cubic V₂SiO₇ (space group Pa3̄) | HSE06 | calculated band gap 3.92 eV
Sr7CaMn4Fe4O24 (space group R3m) | r²SCAN | calculated band gap 0.00 eV
monoclinic Na₂Zn₂Se₃ (space group C2/c) | DD-RSH-CAM with spin-orbit coupling | calculated band gap 3.30 eV
hexagonal LuAl₃C₃ (space group P6₃/mmc), start: r²SCAN | GW (G0W0 from r²SCAN) | calculated band gap 0.77 eV
tetragonal RbInTe₂ (space group I4/mcm) | r²SCAN | calculated band gap 1.48 eV
monoclinic Tl₂TeS₄ (space group C2/m) | HSE06 | calculated band gap 1.13 eV
tetragonal Sr₂PoO (space group P4/nmm) | r²SCAN | calculated band gap 2.26 eV
tetragonal ZnIn₂SnP₄ (space group I4̄2m) | G0W0 with spin-orbit coupling | calculated band gap 1.45 eV
orthorhombic ScSF (space group Pmmn) | HSE06 | calculated band gap 2.65 eV
antifluorite Ca₂Ge | HSE06 with spin-orbit coupling | calculated band gap 0.99 eV
tetragonal Ag₂CdGeSe₄ (space group I4̄) | HSE06 | calculated band gap 1.16 eV
orthorhombic BaAu₂SiSe₄ (space group C222₁) | r²SCANh | calculated band gap 1.85 eV
B3 BeS | GW (G0W0 from r²SCAN) | calculated band gap 4.87 eV [experiment: band gap = 5.5 eV]
rhombohedral Bi₂Sn₃Te₆ (space group R3̄m) | HSE06+D3 | calculated band gap 0.36 eV
hexagonal Ce₂Ir₁₂Si₇ (space group P6̄) | r²SCAN | calculated band gap 0.00 eV
cation-ordered wurtzite Zn₃WN₄ | DD-r²SCANH with spin-orbit coupling | calculated band gap 4.15 eV [experiment: band gap = 4.0 eV (powder, diffuse reflectance)]
monoclinic Ge₄SiSe₆ (space group Cc) | G0W0 with spin-orbit coupling | calculated band gap 1.79 eV
triclinic Cu₁₆ScAl₁₅Se₂₄S₈ (space group P1) | B3LYP | calculated band gap 2.70 eV
orthorhombic AgMgGaSe₃ (space group C222₁), start: r²SCAN | GW (G0W0 from r²SCAN) | calculated band gap 2.34 eV
LuAg16Ga7Al8Se32 (space group I-4) | HSEsol | calculated band gap 1.84 eV
tetragonal Be₁₅CdSi₁₆As₃₂ (space group I4̄) | r²SCANh | calculated band gap 1.75 eV
rhombohedral Ba₄YCuW₂O₁₂ (space group R3̄m) | HSE06 | calculated band gap 2.31 eV
Ba2Ag2HfSe5 (space group C2/m) | an optimally tuned hybrid with spin-orbit coupling | calculated band gap 1.25 eV
tetragonal Ra₂ErO₃Cl (space group P4/nmm) | r²SCAN (remark: 4f levels left out) | calculated band gap 4.06 eV
Sr15MgSn16O48 (space group I-42m) | HSE06 | calculated band gap 3.54 eV
cubic Ag₃Sn₂Si₃P₆ (space group I4̄3m) | r²SCAN+rVV10 | calculated band gap 0.32 eV
rhombohedral Sb₂Te₃ | HSE06 (remark: without spin-orbit coupling) | calculated band gap 0.48 eV [experiment: band gap = 0.3 eV (tetradymite, 298 K)]
tetragonal SrHfO3 (space group I4/mcm) | DD-r²SCANH with spin-orbit coupling | calculated band gap 6.75 eV [experiment: SrHfO3 (cubic perovskite, Pm-3m): band gap = 6.1 eV]
Co4Ir3 (space group R-3m) | r²SCAN | calculated band gap 0.00 eV
monoclinic Ba₂Ca₂P₃ (space group C2/m) | HSE06 | calculated band gap 1.33 eV
Ca2Rh3Sb (space group R-3m) | GGA-PBEsol | calculated band gap 0.00 eV
La3Nb8O24 (space group C2/m) | r²SCAN+rVV10 | calculated band gap 0.00 eV